Computed values

Ni2PdCo (C2/m, No. 12) (ε_[100] = -1%, uniaxial) was studied in PBEsol, where its density of states within about 0.2 eV of the Fermi energy equals 1.191 states/eV per atom, its Fermi velocity averaged over the Fermi surface equals 2.652 10⁵ m/s, its spin polarisation of the electronic states near the Fermi level equals -74.37 %, its maximum atom-resolved spin moment equals 1.809 μB, its total energy per atom referenced to zero strain equals 1.160 meV atom⁻¹ and its axial stress under uniaxial loading (tensile positive) equals -3.094 GPa.
LaYPt4Ga4 (P4mm) (at 8 GPa) was studied in PET-OMat-S (machine-learned potential), where its average volume per atom equals 18.2 A^3/atom.
Within PBEsol, alpha-MnTe (P63/mmc, No. 194) ((0001)-plane biaxial strain: -3%) is found to have a Fermi velocity averaged over the Fermi surface of 3.440 10⁵ m/s and a maximum atom-resolved spin moment of 3.826 μB. As measured, unstrained MnTe (P63/mmc) has an ordered moment of 4.35 μB (single crystal, for Mn, single-crystal neutron diffraction at 90 K).
Within LDA, beta-AgI (P63mc, No. 186) is found to have a second-order elastic constant C33 of 55.85 GPa, a second-order elastic constant C44 of 4.40 GPa, a Voigt-Reuss-Hill Poisson ratio ν_VRH of 0.437, a longitudinal acoustic velocity (polycrystalline average) of 2.843 km/s, a polycrystalline transverse sound velocity of 0.950 km/s and a Debye temperature from elastic constants of 100.6 K. Experiment gives AgI (P63mc) a C33 of 35.4 GPa (wurtzite, 298 K), a C44 of 3.73 GPa (β, single crystal, 298 K, constant electric field), a Poisson's ratio of 0.413 (wurtzite, 298 K, Hill average of measured single-crystal constants, ultrasonic pulse) and a Debye temperature of 116 K (β, single crystal). Experiment gives AgI (B3, F-43m) a longitudinal speed of sound of 2.28 km/s (polycrystal) and a transverse speed of sound of 0.86 km/s (polycrystal).